Simulation summary

* L12 CrNi3 [Pm-3m]: HSEsol calculated band gap 0.0 eV
* Nb3Rh [Fm-3m]: r2SCAN volume 17 Å³/atom [experimental value: Nb3Rh (Pm-3n): volume = 16.73 Å³/atom (diffraction)]
* Ga2AlN3 [I-4m2], at 10 GPa: LDA calculated band gap 3.0 eV [experimental value: Ga2AlN3 (alloy, P63mc): band gap = 4.09 eV (film, photoluminescence peak)]
* Ti3Se2Te4 [P-3m1]: rVV10 elastic constant C33 45.58 GPa, elastic constant C44 15.02 GPa, Poisson's ratio (Hill average) 0.257